Simulation summary

| Crystal | Space group | Theory | Remark | Formation energy per atom [eV/atom] | experiment |
|---|---|---|---|---|---|
| SrCd2Ge2 | I4/mmm | MS-B86bl | doubtful: it includes the strain energy of another functional's geometry | -0.32 | - |
| SiC | P3m1 | MS-B86bl | - | -0.28 | SiC (phase not stated): formation enthalpy -65.3 kJ/mol (298 K, marked uncertain) |
| Sn2S3 | C2/m | LDA | - | -0.55 | Sn2S3 (Pnma): formation enthalpy -254.5 kJ/mol (powder, 298 K, Knudsen effusion mass loss) |
| In2SiS | R-3m | r²SCAN | - | -0.10 | - |
| BaB2HfO6 | R-3 | LAK | doubtful: it includes the strain energy of another functional's geometry | -3.30 | - |
| Pd5CdAs | P4/mmm | rVV10 | - | -0.33 | - |
| PbGeO4 | I41md | r²SCAN | - | -1.29 | - |
| IrCu2Al4 | Cmmm | LDA | - | -0.47 | - |
| Zr2NbC | P-6m2 | r2SCAN+SOC | - | -0.44 | - |
| CaHfTiPt2 | I-4m2 | HSE | - | -0.90 | - |
| LiVN2 | I-42d | HSE | - | -0.89 | - |
| Pt4Au | I4/m | r²SCAN | - | 0.05 | - |